Simulation summary

GW (G0W0@r²SCAN) run on InI in Cmcm, No. 63, start: r²SCAN finished: calculated band gap = 1.88 eV
DFT (PBE) run on PbHfO₃ in Imma, No. 74 finished: ρ = 10.10 g/cm3, formation energy ΔE_cp relative to the most competing phases = 16 meV/atom, crystal binding energy relative to isolated atoms = 6.24 eV atom⁻¹
r²SCAN+D4 run on Sc₂SbS₃I₃ in P2₁/m, No. 11 finished: ρ = 4.04 g/cm3, formation energy ΔE_cp relative to the most competing phases = 53 meV/atom
r²SCAN+rVV10 run on CrTiO₃ in R32, No. 155 finished: formation energy per atom = -2.83 eV atom⁻¹
r2SCAN meta-GGA run on Si3N4 in Cmc21 finished: ρ = 2.96 g/cm3, formation energy ΔE_cp relative to the most competing phases = 423 meV/atom, crystal binding energy relative to isolated atoms = 5.60 eV atom⁻¹; vs expt.: Si3N4 (hexagonal): cohesive energy = 5.93 eV per atom (atomization energy from thermochemical data at 298 K); Si3N4 (β, P63/m): density = 3.2 g/cm³ (whisker)
r²SCAN+rVV10 run on FeSCl in Pca21 finished: mean atomic volume = 23.1 A^3/atom
r²SCAN+U fit to orders run on LiFeO2 in P21, transition: Néel finished: T_N^MF (total-energy mapping) = 1061 K, Weiss temperature θ from a fit to spin-configuration energies = -1102 K, width of the magnon spectrum from mapping the energies of magnetic orders onto a spin model = 114 meV, magnon velocity from energy mapping = 33.4 km/s
r2SCAN meta-GGA run on LuPt₆AgB₂ in P6/mmm, No. 191 finished: shear modulus = 57.3 GPa, tensile modulus = 157 GPa
DFT (PBE) run on Hf₂(CN₂)N₂ in P3̄m1, No. 164 finished: formation energy per atom = -1.07 eV atom⁻¹
HSE06 hybrid DFT run on BPS₄ in I222, No. 23 finished: mean atomic volume = 28.4 A^3/atom
r2SCAN meta-GGA run on Ni₄AlSi in P6̄m2, No. 187 finished: mean atomic volume = 10.9 A^3/atom
r2SCAN meta-GGA run on Zr₂Tl₃C in P6₃/mmc, No. 194 finished: calculated band gap = 0.00 eV
r²SCAN+U run on Fe2Cr2O9 in C2/m finished: mean atomic volume = 20.3 A^3/atom
r2SCAN meta-GGA run on Sr₂ZnN₂ in I4/mmm, No. 139 finished: mean atomic volume = 19.0 A^3/atom; vs expt.: volume = 19.24 Å³/atom (diffraction)
r²SCAN+rVV10 run on Ta2O4IBr in Amm2 finished: mean atomic volume = 18.1 A^3/atom
DFT (PBE) run on GdTa₃O₂N₄ in Amm2, No. 38 finished: formation energy per atom = -1.47 eV atom⁻¹
HSEsol run on BaGe₂S₅ in Cm, No. 8 finished: calculated band gap = 2.59 eV
r²SCAN+rVV10 run on GdSF in P4/nmm, No. 129 finished: mean atomic volume = 16.6 A^3/atom; vs expt.: volume = 16.75 Å³/atom (diffraction)
r2SCAN meta-GGA run on KTaO₃ in Ima2, No. 46 finished: ρ = 5.74 g/cm3, crystal binding energy relative to isolated atoms = 6.31 eV atom⁻¹; vs expt.: KTaO3 (cubic perovskite, Pm-3m): density = 7.012 g/cm³
HSEsol run on antiperovskite Mg3AsN in Pm-3m finished: mean atomic volume = 14.6 A^3/atom
r²SCAN+rVV10 run on double perovskite Sr₂CuWO₆ finished: calculated band gap = 1.15 eV
DFT (PBE) run on spinel CuV₂S₄ finished: ρ = 4.10 g/cm3, formation energy ΔE_cp relative to the most competing phases = 77 meV/atom, crystal binding energy relative to isolated atoms = 4.57 eV atom⁻¹, DOS at E_F = 0.68 per eV per atom; vs expt.: density = 4.12 g/cm³ (spinel, X-ray density)
DFT (PBE) run on K₃BiO₄ in P1̄, No. 2 finished: mean atomic volume = 20.1 A^3/atom; vs expt.: volume = 18.71 Å³/atom (diffraction)
r2SCAN meta-GGA run on TaNbCo₂B₄ in Pmc2₁, No. 26 finished: shear modulus = 189 GPa, tensile modulus = 471 GPa
r²SCAN+rVV10 run on Rb₃Pt₂Sc₃S₁₀ in C2/m, No. 12 finished: calculated band gap = 1.57 eV
r2SCAN meta-GGA run on Mn₅RuO₈ in C2/m, No. 12 finished: maximum local moment m_max = 3.88 μ_B, spontaneous magnetization = 0.00 T, FM stabilisation energy against the most favourable competing order = -35 meV per magnetic atom
r2SCAN meta-GGA run on MgNiN in P4/mmm, No. 123 finished: formation energy per atom = -0.45 eV atom⁻¹
r²SCAN+U run on AlMo(BO3)2 in R-3 finished: formation energy per atom = -2.72 eV atom⁻¹
HSE06 hybrid DFT run on RbAuS in Cmcm, No. 63 finished: calculated direct gap E_g^dir = 3.10 eV, ρ = 5.48 g/cm3, formation energy ΔE_cp relative to the most competing phases = -28 meV/atom
GW (G0W0@HSE06) run on LiAlS₂ in I4̄2d, No. 122, start: HSE06 finished: calculated band gap = 5.73 eV
r²SCAN+rVV10 run on RbGaSnTe₄ in I222, No. 23, no spin finished: formation energy per atom = -0.56 eV atom⁻¹
r²SCAN+rVV10 run on Ge₂AsTe₂ in R3̄m, No. 166 finished: ρ = 6.00 g/cm3, formation energy ΔE_cp relative to the most competing phases = 40 meV/atom, crystal binding energy relative to isolated atoms = 3.26 eV atom⁻¹, DOS at E_F = 0.12 per eV per atom